Computed values

crystal & space group & functional & formation enthalpy [eV per atom] & observed \\
\hline
hexagonal MgB₂ & - & r2SCAN+D3 & -0.21 & formation enthalpy -55.66 kJ/mol (calorimetry) \\
NbGdBa₂O₆ & I4/m & BLYP & -3.20 & - \\
cubic ZrBaO₃ & Pm3̄m & optB86b-vdW & -3.53 & formation enthalpy -423.2 kcal/mol (298 K) \\
hexagonal LaBr₃ & - & LDA & -2.05 & formation enthalpy -904.3 kJ/mol (298.15 K, quoted from Cordfunke and Konings' critical assessment) \\
NaYbS2 & R-3m & HSEsol & -1.87 & - \\
OsO2 & P42/mnm & HSE06+D3 & -0.86 & formation enthalpy -70.4 kcal/mol, or -1.02 eV/atom (298 K) \\
marcasite-type OsP2 & Pnnm & AM05 & -0.59 & formation enthalpy -33 kcal/mol, or -0.477 eV/atom (298 K) \\
C14 YOs2 & P63/mmc & HSEsol & -0.27 & formation enthalpy -74.4 kJ/mol (powder, direct synthesis calorimetry at 1473 K) \\